Sr2HfZrS2O4 (I4/m, #87) | DFT (LDA) | mean atomic volume 16 Å³ per atom
Ag2PbGeO4 (Ama2) | DFT-PBEsol | mean atomic volume 15 Å³ per atom
Ga2SeS (P-6m2), at 1 GPa | r²SCAN+rVV10 | mean atomic volume 22 Å³ per atom
LaNiGa2 (Cmmm) | DFT-PBEsol | mean atomic volume 19 Å³ per atom
Mg4ZnCdO6 (magnesium zinc cadmium oxide) (Pm, #6) | DFT-r2SCAN | mean atomic volume 10 Å³ per atom
Fe2CoPd intermetallic (P4/mmm, #123), -2.4% biaxial strain in the (001) plane | PET-OMat-S (machine-learned potential) | mean atomic volume 12 Å³ per atom
SbAs (antimony arsenide) (Pm-3m, #221) | DFT-r2SCAN | mean atomic volume 23 Å³ per atom [experiment: SbAs (R-3m): volume = 25.35 Å³/atom (diffraction)]
FePdCo2 (I4/mmm) | PET-OMat-S (machine-learned potential) | mean atomic volume 12 Å³ per atom
GeSiN2O (Cc, #9) | SevenNet-l3i5 (machine-learned potential) | mean atomic volume 13 Å³ per atom
Pd3Nb2Se8 (palladium niobium selenide) (Pbam, #55), at 6 GPa | DFT-PBEsol | mean atomic volume 19 Å³ per atom
CoCuNi intermetallic (P3m1, #156) | DFT-PBEsol | mean atomic volume 11 Å³ per atom
ZrSSe (P3m1) | DFT (LDA) | mean atomic volume 22 Å³ per atom
Zn6SeTe5 (P3m1, #156) | Stillinger-Weber (force field) | mean atomic volume 27 Å³ per atom
HfZr3Se8 (hafnium zirconium selenide) (P-4m2, #115) | MACE-MPA-0 (machine-learned potential) | mean atomic volume 24 Å³ per atom
TaTiC2 (tantalum titanium carbide) (R-3m, #166), +1.2% uniaxial strain along [1-100] | PET-OMAD-S (machine-learned potential) | mean atomic volume 10 Å³ per atom
Hf5Nb3C8 (hafnium niobium carbide) (P4/mmm, #123), +1.5% biaxial strain in the (100) plane | PET-MAD-S 1.6 (machine-learned potential) | mean atomic volume 12 Å³ per atom